Experiment gives Ba2PbO4 (I4/mmm) a band gap of 1.7 eV (tetragonal, powder). According to DFT (PBE), Ruddlesden-Popper Ba2PbO4 has a calculated band gap E_g of 1.28 eV.

In the lab, SnSe2 (P-3m1) shows a band gap of 1.0 eV (n-type). At the GW (G0W0@PBE) level, CdI2-type SnSe2 shows a calculated band gap E_g of 0.73 eV.